According to N12, a neutral Ca vacancy in CaB2S4 (Cc) (42-atom cell) (remark: doubtful) has a total magnetic moment per cell of 0.105 μ_B and a largest single-site spin moment (m_max) of 0.040 μ_B.

At the optPBE-vdW level, a 2D sheet of ClHLu (R-3m, #166) (1L) shows a ΔE_f of -1.4 eV atom⁻¹.

According to r2SCAN+D3(BJ), a neutral Os vacancy in Sr2TiOsO6 (Fm-3m) (40-atom cell) has an electronic DOS in a window of about ±0.4 eV centered on the Fermi energy of 0.456 states/eV per atom.

At the hybrid DFT (HSE06) level, the O_{i} (q = 0) defect in Pd4Sb3SnSr2 (P-4m2, #115) (30-atom host supercell, chemical potentials taken from the elemental phases) (remark: doubtful: it includes the strain energy of another functional's geometry) shows a ΔE_f of -1.7 eV.

According to DFT (r2SCAN), a (010) film of Hf3Pd2NiGaAl2 (about 12 Å thick ({10-10} on the underlying hexagonal axes), with Au for the outermost Pd) has a workfunction of 4.3 eV.

According to DFT (LDA), AuBaS3Sc (010) (P2_1/m, #11) (3.9 Å slab) has an ionization potential of 5.4 eV.

According to rMS-RPBEl, Mg4Rh5Sc (110) (P4/mmm, #123) (4.4 Å slab) has a computed band gap E_g of 0.0 eV.

According to hybrid DFT (HSE06), the (11-20) surface of Sc2AsSb (R-3m) (5.9 Å film) has a workfunction of 4.2 eV.

At the HISS level, a 2D sheet of Ca2CdI6 (C2/m, #12) (N = 3 layers) shows an ionization potential of 7.6 eV.

According to DFT (r2SCAN), Al2Ga2SeTe5 (P1, #1) (remark: doubtful) has a direction-averaged hole mass m_h (harmonic mean) of 0.397 m_0.

According to DFT (PBEsol), the Ti_{In} defect in wolframite-type indium orthovanadate (substitution level 1/4) has a computed occupied-unoccupied gap of 0.000 eV.

Experimentally, AuNb3 (Pm-3n) has a band gap of 0 eV (a metal, no gap). At the HISS level, AuNb3 (P4/mmm, #123) shows a computed band gap E_g of 0.0 eV.

At the DFT (PBEsol) level, Mg2Au4AgZn (P4/mmm) shows an electronic DOS in a window of about ±0.4 eV centered on the Fermi energy of 0.273 states/eV per atom.

According to DFT (r2SCAN), the V_{Ca} (q = 0) defect in CaO6SrTi2 (I-42m, #121) (40-atom host supercell) has an average displacement of first-nearest-neighbor atoms away from the defect site of 0.181 angstrom and a maximum atomic displacement in the host lattice of 0.233 angstrom.

At the MACE-MPA-0 (machine-learned potential) level, the Hg_{Au} defect in AuNiPd2 (P4/mmm, #123) (substitution level 1/8) shows a substitutional energy of -0.1 eV.

According to DFT (r2SCAN), Co2GaIr (110) (F-43m, #216) (6.2 Å slab) has a mean NN distance of 2.492 angstrom, a film thickness measured between the outermost atomic centers of 4.467 angstrom and a shortest interatomic distance of 2.453 angstrom.

According to MACE-MPA-0 (machine-learned potential), SrMnPdAs2 (I-4m2) (remark: doubtful: it relaxed to a cell whose proportions differ from the given one's by over 8%) has an average volume per atom of 21 Å³ per atom.

According to hybrid DFT (HSE06), the S_{Cl} defect (site 2 of 2) in AuCl2IRb4 (P2/m, #10) (substitution level 1/8) has a computed widest gap in the density of states around E_F of 2.435 eV, a computed occupied-unoccupied gap of 1.245 eV and a total magnetic moment per cell of 1 μ_B.

At the DFT (PBEsol) level, Co3Fe3Ni2Pt2 (110) (P4mm, #99) (3.9 Å slab) shows a computed band gap E_g of 0.0 eV.

According to DFT (PBEsol), Ag2Co2Cu (001) (C2/m, #12) (11.0 Å slab) has a specific surface energy of 1.5 J m⁻².

According to DFT (r2SCAN), a neutral Rh-on-Si antisite in LaRhPdSi2 (I-4m2) (25-atom cell) has an average displacement of first-nearest-neighbor atoms away from the defect site of 0.112 angstrom and a maximum atomic displacement in the host lattice of 0.173 angstrom.

According to r2SCAN+D4, copper sulphate (CuSO4) (P2_1/m, #11) (remark: not the ground state) has an electron effective mass of 3.81 m_0.

At the hybrid DFT (HSE06) level, the Al_{Zn} defect in O5SiTiZn (Cc, #9) (substitution level 1/4) shows a substitutional energy of -2.3 eV.

At the DFT (r2SCAN) level, a neutral Mo vacancy in MoNi9Ga2 (P4/mmm) (48-atom cell) shows an electronic DOS in a window of about ±0.4 eV centered on the Fermi energy of 0.689 states/eV per atom, an electron spin polarization in an energy window around E_F of -28.49 %, a total magnetic moment per cell of 4.855 μ_B and a largest single-site spin moment (m_max) of 0.268 μ_B.

According to DFT (r2SCAN), the In_{Zr} defect in Br2Cl4Rb2Zr (I4/m, #87) (substitution level 1/4) (remark: doubtful) has a total magnetic moment per cell of 0.997 μ_B.

At the hybrid DFT (HSE06) level, CoScZr2 (100) (Pnma, #62) (12.3 Å slab) shows a computed band gap E_g of 0.0 eV.

According to HISS, Nb2Sn (I4/mmm) has a computed band gap E_g of 0.0 eV.

According to DFT (LDA), the (010) surface of KHg2AlS4 (I222) (11.2 Å film) has an electron affinity (EA) of 4.5 eV.

According to v2-sregTM, a (11-20) slab of AsBiHg (ca. 8 Å thick) has an ionization potential of 4.4 eV.

According to r2SCAN+rVV10, NbS8Ta3 (R3m, #160) (remark: doubtful: it includes the strain energy of another functional's geometry) has a ΔE_f of -1.3 eV atom⁻¹.

At the DFT (PBEsol) level, Co substituting for Cr in TiCr2 (Fd-3m) (25% Co) shows an electronic DOS in a window of about ±0.4 eV centered on the Fermi energy of 1.146 states/eV per atom.

According to DFT (r2SCAN), Ge3Sn (11-20) (R-3, #148) (10.3 Å slab) has a specific surface energy of 0.7 J m⁻².